Computed values

DFT-LDA gives HgBeZnTe3 in P3m1, #156 an atomic volume of 27.0 A^3/atom.
HSE predicts that TaZrC in P3m1, #156 has an atomic volume of 15.2 A^3/atom.
DFT-LDA predicts that MgIr3 in Imm2, #44 (-0.75% biaxial strain in the (001) plane) has an atomic volume of 13.9 A^3/atom.
GGA-PBEsol gives Sc3VP4 in P3m1, #156 an atomic volume of 16.9 A^3/atom.
rev-vdW-DF2 predicts that Cs2AcLaSe4 in P2/m, #10 has an atomic volume of 36.9 A^3/atom.
SCAN gives MgSnNi2 in Fm-3m an atomic volume of 14.0 A^3/atom. As measured, MgSnNi2 (Fm-3m) has a volume of 14.17 Å³/atom (diffraction).
GGA-PBEsol gives In3GaAs3P in Pmm2, #25 an atomic volume of 26.0 A^3/atom.
r²SCAN gives SrMg2Pt in R3m, #160 an atomic volume of 26.3 A^3/atom.
GGA-PBEsol gives Mn2WCo3Pt3Ni3 in P-1 an atomic volume of 12.3 A^3/atom.
DFT-LDA predicts that Cd3ZnS4 in P3m1, #156 has an atomic volume of 22.9 A^3/atom.
HSE predicts that MoFe3Si2 in P4/mmm, #123 (-0.8% uniaxial strain along [001]) has an atomic volume of 10.8 A^3/atom.
GGA-PBEsol predicts that CsHgBiF6 in P3, #143 has an atomic volume of 15.6 A^3/atom.
PBE0 predicts that Ca3GeF2 in Cmcm, #63 has an atomic volume of 21.7 A^3/atom.
GGA-PBEsol gives GaAl2P2As in Imm2, #44 an atomic volume of 21.1 A^3/atom.
GGA-PBEsol gives Lu2InF7 in Cmmm an atomic volume of 16.2 A^3/atom.
GGA-PBEsol predicts that Sn2Pb3Se2Te3 in R3m, #160 (-0.8% uniaxial strain along [1-100]) has an atomic volume of 30.3 A^3/atom.
DFT-LDA predicts that Hg2TeSe in Pmn2_1, #31 (remark: doubtful: it relaxed to a cell whose proportions differ from the given one's by over 8%) has an atomic volume of 28.1 A^3/atom.
r²SCAN predicts that AgCuAu2 in Pmm2, #25 has an atomic volume of 16.1 A^3/atom.
HSE03 predicts that infinite-layer LaNiO2 has an atomic volume of 13.2 A^3/atom.
PET-OMAD-S+D3(BJ) (machine-learned potential) gives Au3VTe4 in P-43m, #215 an atomic volume of 27.1 A^3/atom.
r²SCAN gives ScHfZnGa in P4mm, #99 an atomic volume of 18.1 A^3/atom.
PET-OMat-S (machine-learned potential) predicts that Y3Pd2Cu in P4/mmm, #123 has an atomic volume of 21.5 A^3/atom.
OFR2 gives cadmium monoxide in P6_3/mmc, #194 an atomic volume of 15.3 A^3/atom. Measurements on CdO (Fm-3m) find a volume of 12.94 Å³/atom (diffraction).
r²SCAN predicts that CrTiSi3C5 in P3m1, #156 has an atomic volume of 11.1 A^3/atom.